Calculated properties

[DFT-PBEsol] Re2C(10-10) slab (space group P63/mmc), t_film = 7.4 Å: work function Φ = 4.76 eV
[DFT-PBEsol] MgCuAl2 (space group Cmcm): volume = 16.2 Å³ per atom [experiment: volume = 16.55 Å³/atom (diffraction)]
[revPBE] B1 indium mononitride(110) slab, t_film = 9.8 Å: calculated E_gap = 0.00 eV [experiment: bulk InN (P63mc): band gap = 0.7 eV (300 K, direct)]
[DFT-PBE] lonsdaleite (C) (space group P63/mmc), (10-11) surface, 8.7 Å film, hydrogen-capped: ionization potential = 3.29 eV
[DFT-PBEsol] ordered K1.5Na1.5BS3 (space group P-1), neutral B on the S site (B(S)) (site 1 of 3), 28-atom supercell, elemental reference states: ΔE_f = 5.59 eV
[MACE-MPA-0 (machine-learned potential)] PdTaNbS6 (space group Cm), neutral S monovacancy (V(S)) (site 1 of 6), 27-atom supercell, elemental reference states (remark: doubtful: it includes the strain energy of another functional's geometry): ΔE_f = 1.66 eV
[DFT-PBE] GaAlSb2 (space group Cm), (010) surface, 5.6 Å film: average nearest-neighbor distance = 2.866 angstrom, slab thickness between the outermost nuclei = 3.554 angstrom, shortest interatomic distance = 2.807 angstrom
[PET-OMat-S+D3(BJ) (machine-learned potential)] ordered Sc0.6Al0.4N (space group Immm): polycrystalline shear modulus in the Voigt-Reuss-Hill approximation = 159.7 GPa, VRH Young's modulus = 387.4 GPa, Poisson's ratio (Voigt–Reuss–Hill average) = 0.212, longitudinal sound velocity v_l (polycrystalline) = 10.13 km/s, aggregate shear-wave velocity V_S = 6.120 km/s, θ_D from elastic constants = 932.5 K
[DFT (LDA)] K5AuPAs (space group P63mc), neutral Au on the P site (Au(P)), 32-atom supercell, elemental reference states: ΔE_f = 1.51 eV
[DFT-PBEsol] Cs2Te5 (space group Cmcm): lattice parameter along the a axis = 9.384 angstrom, unit-cell parameter b = 11.92 angstrom, length of lattice vector c = 10.11 angstrom [experiment: a = 9.373, b = 12.288, c = 10.14 Å (on the paper's own axes)]
[DFT (LDA)] Cd5HgSeTe5 (space group P1): calculated E_gap = 0.20 eV
[rev-vdW-DF2] MoTaTe4 (space group P-6m2), neutral Te monovacancy (V(Te)) (next to 3 Mo), cell size N_atoms = 24: mean outward NN displacement Δr around the defect = -0.049 angstrom